{"compound": "TiGe2F8", "space_group": "P2_1/c", "method": "HSE06", "theoretical Eg^dir [eV]": 4.34, "bandgap calculated with spin–orbit coupling (SOC) [eV]": 4.34}
{"compound": "hexagonal diamond Si", "space_group": "P6_3/mmc", "method": "HSE06", "theoretical Eg^dir [eV]": 1.69, "lab value": "Si (diamond structure, Fd-3m): smallest direct gap 3.35 eV (at Gamma point)"}
{"compound": "Na2B5C2N3", "space_group": "C2", "method": "HSE06", "theoretical Eg^dir [eV]": 2.51}
{"compound": "Lu2Mo3O12", "space_group": "P-42_1m", "method": "HSE06", "theoretical Eg^dir [eV]": 5.01}
{"compound": "TeO3", "space_group": "Im-3", "method": "HSE06", "theoretical Eg^dir [eV]": 2.92, "bandgap calculated with spin–orbit coupling (SOC) [eV]": 2.86, "lab value": "TeO3 (VF3-type rhombohedral (phase I, beta-TeO3), R-3c): band gap 3.25 eV (powder)"}
{"compound": "BaCN2", "space_group": "I4/mcm", "method": "HSE06", "theoretical Eg^dir [eV]": 4.02, "bandgap calculated with spin–orbit coupling (SOC) [eV]": 3.83}
{"compound": "In4B9N13", "space_group": "Cm", "method": "HSE06", "theoretical Eg^dir [eV]": 1.07, "bandgap calculated with spin–orbit coupling (SOC) [eV]": 0.90}
{"compound": "CaMgW2O8", "space_group": "P-4n2", "method": "PBE0", "theoretical Eg^dir [eV]": 7.21, "ρ [g/cm3]": 4.27, "decomposition energy ΔEd (compound minus competing phases) [meV atom⁻¹]": 78}
{"compound": "Co2Sb3As3", "space_group": "R-3", "method": "HSE06", "theoretical Eg^dir [eV]": 0.71}
{"compound": "Li2WO4", "space_group": "Fd-3m", "method": "HSE06", "theoretical Eg^dir [eV]": 6.39, "bandgap calculated with spin–orbit coupling (SOC) [eV]": 6.35, "lab value": "Li2WO4 (R-3): optical gap 4.1 eV (direct-transition Tauc fit, Kubelka-Munk Tauc plot)"}
{"compound": "ThZr2O6", "space_group": "C2/m", "method": "HSE06", "theoretical Eg^dir [eV]": 6.36, "ρ [g/cm3]": 6.45, "decomposition energy ΔEd (compound minus competing phases) [meV atom⁻¹]": 54}
{"compound": "NaSr4SiS4", "space_group": "C2", "method": "r2SCANh", "theoretical Eg^dir [eV]": 1.97, "bandgap calculated with spin–orbit coupling (SOC) [eV]": 1.60, "ρ [g/cm3]": 3.27, "decomposition energy ΔEd (compound minus competing phases) [meV atom⁻¹]": 34}
{"compound": "Cu2ScInO4", "space_group": "P-3m1", "method": "HSE06", "theoretical Eg^dir [eV]": 3.11, "bandgap calculated with spin–orbit coupling (SOC) [eV]": 2.12, "ρ [g/cm3]": 5.50, "decomposition energy ΔEd (compound minus competing phases) [meV atom⁻¹]": 3}
{"compound": "Cs3VO3(O2)", "space_group": "P212121", "method": "HSE06", "theoretical Eg^dir [eV]": 4.87, "bandgap calculated with spin–orbit coupling (SOC) [eV]": 4.84}
{"compound": "Rb3Mg2ICl6", "space_group": "I4/mmm", "method": "HSE06", "theoretical Eg^dir [eV]": 4.95}
{"compound": "CsMgBi", "space_group": "P4/nmm", "method": "HSE06", "theoretical Eg^dir [eV]": 1.23}
{"compound": "BaMgI4", "space_group": "I4_1/a", "method": "HSE06", "theoretical Eg^dir [eV]": 4.54, "bandgap calculated with spin–orbit coupling (SOC) [eV]": 4.16}
{"compound": "Mg3WN4", "space_group": "Pmn2_1", "method": "HSE06", "theoretical Eg^dir [eV]": 4.44}
{"compound": "FeSn2(CN)6", "space_group": "P-3", "method": "HSE06", "theoretical Eg^dir [eV]": 4.87}
{"compound": "BeB2C2", "space_group": "I-42d", "method": "r2SCAN", "theoretical Eg^dir [eV]": 2.23}
{"compound": "ordered Hf0.5Ti0.5O2", "space_group": "Pca2_1", "method": "HSE06", "theoretical Eg^dir [eV]": 4.64}
{"compound": "Rb2MgSiS4", "space_group": "I-42m", "method": "HSE06", "theoretical Eg^dir [eV]": 4.89}
{"compound": "LaBiO2Te", "space_group": "I4mm", "method": "HSE06", "theoretical Eg^dir [eV]": 1.85}
{"compound": "CuGe12Si16P3", "space_group": "P1", "method": "HSE06", "theoretical Eg^dir [eV]": 0.82, "bandgap calculated with spin–orbit coupling (SOC) [eV]": 0.58}
{"compound": "Al2Te3", "space_group": "Cc", "method": "r2SCAN", "theoretical Eg^dir [eV]": 2.15, "lab value": "Al2Te3 (wurtzite, P63mc): optical gap 2.2 eV (300 K)"}
{"compound": "CaHf4O9", "space_group": "P-1", "method": "HSE06", "theoretical Eg^dir [eV]": 5.95}
{"compound": "ScAl3O6", "space_group": "Pna2_1", "method": "PBE0", "theoretical Eg^dir [eV]": 7.73, "ρ [g/cm3]": 3.77, "decomposition energy ΔEd (compound minus competing phases) [meV atom⁻¹]": 33}
{"compound": "AgGaSi3H2Br2Cl", "space_group": "C2/m", "method": "HSE06", "theoretical Eg^dir [eV]": 2.21}
{"compound": "Li2GdScNb20O32", "space_group": "P1", "method": "HSE06", "theoretical Eg^dir [eV]": 1.10}
{"compound": "BaHf(BO3)2", "space_group": "R-3c", "method": "HSE06", "theoretical Eg^dir [eV]": 6.59}
{"compound": "BaLu2O4", "space_group": "Cmcm", "method": "HSE06", "theoretical Eg^dir [eV]": 4.43, "bandgap calculated with spin–orbit coupling (SOC) [eV]": 4.37}
{"compound": "Li2HgZnGa2S6", "space_group": "C2", "method": "HSE06", "theoretical Eg^dir [eV]": 2.91, "bandgap calculated with spin–orbit coupling (SOC) [eV]": 2.90, "ρ [g/cm3]": 4.06, "decomposition energy ΔEd (compound minus competing phases) [meV atom⁻¹]": 21}